Calculated properties

HISS predicts that the (10-10) facet of Ti6PtTe2 in P-62m, #189 (12.5 Å thick film) has a calculated bandgap of 0.0 eV.
HSE12 gives a 2D slab of 1T-tantalum carbosulfide in P-3m1, #164 (2L) a calculated bandgap of 0.0 eV.
HSE06 predicts that the (100) facet of BaMgAg2In in I-4m2, #119 (6.8 Å thick film) has a calculated bandgap of 0.0 eV.
HSE06 gives the (110) facet of Ir8In in I4/mmm, #139 (11.6 Å thick film) a calculated bandgap of 0.0 eV.
r2SCAN predicts that the (11-20) facet of SrAgCu in P-6m2, #187 (11.2 Å thick film) has a calculated bandgap of 0.0 eV.
HSE06 gives the (110) facet of Fe3Co2 in P4/mmm, #123 (4.0 Å thick film) a calculated bandgap of 0.0 eV.
PBEsol predicts that Hf3TiTa4Cr4 in P2/m has a calculated bandgap of 0.0 eV.
evGW@r2SCAN predicts that K2HfH4F2 in Amm2, #38 has a calculated bandgap of 7.0 eV.
HSE06 predicts that the (11-20) facet of Zr4ZnInC2 in P-6m2, #187 (8.3 Å thick film) has a calculated bandgap of 0.0 eV.
r2SCAN+SOC predicts that the (110) facet of cubic Rb3Bi (15.8 Å thick film) has a calculated bandgap of 0.0 eV.
HSE06 predicts that La6IrCo in R-3, #148 has a calculated bandgap of 0.0 eV.
mBEEF gives the (11-20) facet of KAgF6 in R-3m, #166 (11.5 Å thick film) a calculated bandgap of 2.0 eV.
SCAN+rVV10 predicts that wolframite-type gallium orthotantalate has a calculated bandgap of 4.0 eV. In the lab, it shows a band gap of 4.61 eV (powder, diffuse reflectance).
r2SCAN+rVV10 predicts that a sheet of SnAsTe3 in R3m (3 layers) has a calculated bandgap of 0.0 eV.
HISS gives a 2D slab of ZrMoS2Te2 in Cm, #8 (1L nanosheet) (remark: doubtful) a calculated bandgap of 0.3 eV.
HISS predicts that the (100) facet of SrLa2S2F4 in I4/mmm, #139 (6.0 Å thick film) has a calculated bandgap of 2.7 eV.
r2SCAN gives the (100) surface of UO3 in P212121 (13.0 Å film) a calculated bandgap of 2.0 eV. When bulk UO3 (Pm-3m) is measured, the band gap is 2.17 eV (experimental value quoted from Idriss).
HSE06 gives In2GeS in I-42d a calculated bandgap of 0.6 eV.
HISS gives Pd3PtSi4 in Pm, #6 a calculated bandgap of 0.0 eV.
LDA predicts that Sr2PdIn2 in C2/m, #12 has a calculated bandgap of 0.0 eV.
HISS predicts that W5Mo4 in C2/m, #12 has a calculated bandgap of 0.0 eV.
HSE06 gives the (100) facet of dibismuth triselenide in P21/m, #11 (21.7 Å thick film) a calculated bandgap of 1.6 eV. In experiments on bulk Bi2Se3 (rhombohedral tetradymite, R-3m), the band gap is 0.22 eV (10 K, luminescence).
HSE06 predicts that the (100) facet of ZrPt7Si2 in I4/mmm, #139 (7.9 Å thick film) has a calculated bandgap of 0.0 eV.
HSE06 gives the (110) facet of ZrRhAu in I4mm, #107 (12.1 Å thick film) a calculated bandgap of 0.0 eV.